When Cs2TlI3 (cesium thallium iodide) (Cmc21, orthorhombic) is calculated with DFT-PBE, the V/N is 69 Å3/atom.

We ran an optimally tuned hybrid (PBE-based, with a spin-orbit correction) on Sr3BiO3Br3 (R3m, rhombohedral) and found that its offset of the lowest direct gap above the band gap, calculated with the optimally tuned hybrid is 0.27 eV.

When TlVF3 (thallium vanadium fluoride) (Pm-3m, cubic) is calculated with r2SCAN+U, the volumetric mass density is 7.05 g/cm^3 and the E_compound − E_competing phases is -13 meV per atom.

When BaMg2Te3 (Cmcm) is calculated with r2SCAN+rVV10, the formation energy per atom is -1.4 eV per atom.

When PtCOCl2 (P42/m) is measured, the volume is 22.04 Å³/atom (diffraction). When PtCOCl2 (P-4) is calculated with r2SCAN+D4, the V/N is 22 Å3/atom.

We ran r2SCAN+U on LiAg2FeF6 (lithium silver iron fluoride) (Fm-3m, cubic) and found that its magnetic moment per atom is 0.0 Bohr magnetons per atom.

Experiment gives FeF3 (Fd-3m) a volume of 17.20 Å³/atom (diffraction). When FeF3 (Fd-3m) is calculated with DFT-PBE, the V/N is 18 Å3/atom.

When AlO(OH) (Pmn21) is calculated with DFT-HSE06, the computed E_g^dir is 7.86 eV.